{"formula": "Ba20Bi3O28Sc8", "sg": "No. 47", "xc": "r²SCAN", "calculated band-gap energy [eV]": 0.0}
{"formula": "cadmium titanate", "sg": "No. 194", "xc": "HSEsol", "magnetic moment [μB/atom]": 0.0}
{"formula": "NiSn4", "sg": "P3121", "case": "(10-10) surface, no spin", "xc": "r²SCAN", "E_surf [J m-2]": 0.4}
{"formula": "Cu2MgZr2", "sg": "No. 127", "xc": "r²SCAN", "remark": "the magnetic order is undecided", "maximum local moment m_max [μ_B]": 0.19, "spontaneous magnetization [T]": 0.00, "unsigned degree of spin polarisation at EF [%]": 0.00, "E(lowest non-FM order) − E(FM) [meV per magnetic atom]": -3}
{"formula": "ordered Ga1.5Al0.5O3", "sg": "No. 141", "xc": "HSE06", "calculated Eg (direct) [eV]": 3.95, "crystallographic density Dx [g/cm³]": 5.31, "energy relative to competing phases [meV per atom]": 65, "observed": "Ga1.5Al0.5O3 (alloy, monoclinic beta, C2/m): band gap = 5.15 eV (film, XPS energy loss onset)"}
{"formula": "Cu3Au-type MgPt3", "xc": "r2SCAN with the RPA's correction", "mean formation energy of a set of vacancies (RPA-corrected) [eV]": 1.71}
{"formula": "ScZr5ZnSb", "sg": "C2", "xc": "r2SCAN+rVV10", "energy relative to competing phases [meV per atom]": 79, "density of states at the Fermi level [per eV per atom]": 1.01}
{"formula": "CoCuAl2", "sg": "Fm-3m", "xc": "r²SCAN", "heat of formation [eV/atom]": -0.3}
{"formula": "ordered Pt3In0.5Al0.5", "sg": "No. 123", "xc": "r2SCAN+rVV10", "volume [A^3/atom]": 15}
{"formula": "monoclinic gallium(III) sulfide", "sg": "No. 9", "case": "phosphorus dopant on a sulfur site", "xc": "the study of a defect (r2SCAN, against HSE06's band edges)", "E_form (mid-gap Fermi level, growth conditions favoring the defect) [eV]": 1.26}
{"formula": "CsF10Y3", "sg": "No. 225", "case": "(111)-oriented surface", "xc": "band alignment in G0W0 (on r2SCAN's bands)", "G₀W₀ ionization energy (IE) of the lowest-energy facet [eV]": 11.27, "one-shot GW electron affinity at the most stable facet [eV]": -0.13}
{"formula": "Al4As6SiZn", "sg": "No. 122", "case": "(110)-oriented surface", "xc": "r²SCAN", "ionization potential [eV]": 5.5}
{"formula": "AsBr2La8LuS8SbSc7Se12", "sg": "No. 1", "case": "(10-1)-oriented surface", "xc": "r²SCAN", "E_surf [J m-2]": 0.6}
{"formula": "bismuth selenochloride", "sg": "No. 62", "case": "(001)-oriented surface", "xc": "r²SCAN", "E_surf [J m-2]": 0.2}
{"formula": "Bi2Fe4Ir3Ti9", "sg": "No. 44", "xc": "r²SCAN", "heat of formation [eV/atom]": -0.5}
{"formula": "AuCs2H2", "sg": "No. 166", "xc": "r2SCAN+rVV10", "remark": "the magnetic order is undecided", "maximum local moment m_max [μ_B]": 0.02, "spontaneous magnetization [T]": 0.04, "unsigned degree of spin polarisation at EF [%]": 36}